CsCl-type YAg by PET-OMAD-S (machine-learned potential) -> shear modulus (Hill average) 27.64 GPa, Young's modulus (Hill average) 72.99 GPa, elastic constant C11 92.87 GPa, elastic constant C12 55.18 GPa, elastic constant C44 35.73 GPa, Poisson's ratio (Hill average) 0.320; vs experiment: C11 = 102.4 GPa (300 K, experiment quoted from Morris et al. 2004), C12 = 54 GPa (300 K, experiment quoted from Morris et al. 2004), C44 = 37.2 GPa (300 K, experiment quoted from Morris et al. 2004)
1T-SiTe₂, in the AsTe₂ lattice by HSEsol+SOC -> density of states within about 0.2 eV of the Fermi level 0.489 states/eV per atom
CsCl-type VRu by GGA-PBEsol -> density of states within about 0.2 eV of the Fermi level 1.603 states/eV per atom, mean Fermi velocity 3.099 10⁵ m/s
In₂Al₃As₂Sb₃ in R3m, no. 160, biaxially strained by -3% in the (0001) plane by evGW@r2SCAN -> calculated smallest direct gap 1.312 eV